First-principles data

When B5PAsSb3 (R3m) is calculated with PBEsol (remark: without LO-TO splitting), the top zone-centre optical mode is 753 cm-1. When Pb2Y (Cmcm) (+0.75% biaxial strain in the (100) plane) is calculated with r²SCAN (remark: without LO-TO splitting), the top zone-centre optical mode is 148 cm-1. When HgZn2Se3 (I2_12_12_1) is calculated with Stillinger-Weber (force field) (remark: without LO-TO splitting), the top zone-centre optical mode is 299 cm-1. We ran SevenNet-l3i5 (machine-learned potential) on CaInCrF6 (P312) (remark: without LO-TO splitting) and found that its top zone-centre optical mode is 478 cm-1. We ran r²SCAN on Pb3GaIn2Zn2Sr2 (C2) (remark: without LO-TO splitting) and found that its top zone-centre optical mode is 188 cm-1. When AlMgBa (I4/mmm) (+2% uniaxial strain along [110]) is calculated with PET-OMAD-S (machine-learned potential) (remark: without LO-TO splitting), the top zone-centre optical mode is 288 cm-1. When Zr2HfS6 (R-3) is calculated with optB88-vdW (remark: without LO-TO splitting), the top zone-centre optical mode is 323 cm-1. We ran r²SCAN on Cs2LaBiTe4 (P2/m) (remark: without LO-TO splitting) and found that its top zone-centre optical mode is 137 cm-1. We ran PBEsol on Ta3Ti3C4N2 (P4mm) (remark: without LO-TO splitting) and found that its top zone-centre optical mode is 701 cm-1. We ran GAM on Zn2STe (P3m1) (remark: without LO-TO splitting) and found that its top zone-centre optical mode is 299 cm-1. When Co5Mg (P-62m) (on the lattice of MgRh5) is calculated with PET-OMat-S (machine-learned potential) (remark: doubtful: a control may not isolate what it is meant to, or may not be quite as described; without LO-TO splitting), the top zone-centre optical mode is 299 cm-1. When TaO (R-3m) (at 16 GPa) is calculated with vdW-DF3-opt1 (remark: without LO-TO splitting), the top zone-centre optical mode is 415 cm-1. When ZnPd2Mg2 (Immm) is calculated with HSE06 (remark: without LO-TO splitting), the top zone-centre optical mode is 296 cm-1. When BiO2 (C2/c) is calculated with LDA (remark: without LO-TO splitting), the top zone-centre optical mode is 633 cm-1. We ran LDA+U on Rb3VO4 (I-42m) (remark: without LO-TO splitting) and found that its top zone-centre optical mode is 831 cm-1. When Ba2NiLi (R3m) is calculated with vdW-DF-C09 (remark: without LO-TO splitting), the top zone-centre optical mode is 371 cm-1. When NOClF4 (I4cm) is calculated with PBEsol+D3(BJ) (remark: without LO-TO splitting), the top zone-centre optical mode is 2104 cm-1. When SnB2ZrS3O3 (P1) is calculated with PBE0-1/3 (remark: without LO-TO splitting), the top zone-centre optical mode is 1344 cm-1. We ran SOGGA on LaIrGa3 (I4mm) (remark: without LO-TO splitting) and found that its top zone-centre optical mode is 241 cm-1. We ran MACE-MPA-0 (machine-learned potential) on AuIrSr2C (P4/mmm) (remark: without LO-TO splitting) and found that its top zone-centre optical mode is 652 cm-1. When CuNaC2 (P4/mmm) (-2% biaxial strain in the (110) plane) is calculated with PBEsol (remark: without LO-TO splitting), the top zone-centre optical mode is 2038 cm-1. We ran r²SCAN on PdBaGe3 (I4mm) (at 0.5 GPa) (remark: without LO-TO splitting) and found that its top zone-centre optical mode is 204 cm-1. As measured, unstrained ZnTe (zinc blende, F-43m) has a highest zone-centre phonon of 177 cm⁻¹ (single crystal, 300 K, off-resonance Raman). We ran PBEsol on ZnTe (+0.75% shear strain between [110] and [001]) (remark: without LO-TO splitting) and found that its top zone-centre optical mode is 183 cm-1. We ran PET-OMAD-S (machine-learned potential) on ordered BaMg0.5Cd1.5Ge2 (C222) (remark: without LO-TO splitting) and found that its top zone-centre optical mode is 234 cm-1. When PbCO2Cl (C2/m) (-1% biaxial strain in the (010) plane) is calculated with PBEsol (remark: without LO-TO splitting), the top zone-centre optical mode is 1626 cm-1. When ordered Cd0.25Zn0.75Se0.75Te0.25 (P3m1) is calculated with optPBE-vdW (remark: without LO-TO splitting), the top zone-centre optical mode is 211 cm-1. When PtBa3O4 (I4/mmm) (-1% biaxial strain in the (001) plane) is calculated with PET-OMat-S+D3(BJ) (machine-learned potential) (remark: without LO-TO splitting), the top zone-centre optical mode is 638 cm-1. When Pt2Zr4CN (P-3m1) is calculated with PBEsol (remark: without LO-TO splitting), the top zone-centre optical mode is 520 cm-1. When SnPd2Hf (Fm-3m) (on the lattice of LiPd2Sn) is calculated with BEEF-vdW (remark: without LO-TO splitting), the top zone-centre optical mode is 178 cm-1. We ran PBEsol on Al2ZnAuY (I4mm) (remark: without LO-TO splitting) and found that its top zone-centre optical mode is 309 cm-1. When CdCaO2 (P3_121) (on the lattice of SrCdO2) is calculated with r²SCAN (remark: without LO-TO splitting), the top zone-centre optical mode is 444 cm-1. When ordered LiSn0.5Ge0.5Se1.5S0.5 (Cm) (-0.8% biaxial strain in the (100) plane) is calculated with r²SCAN (remark: without LO-TO splitting), the top zone-centre optical mode is 361 cm-1.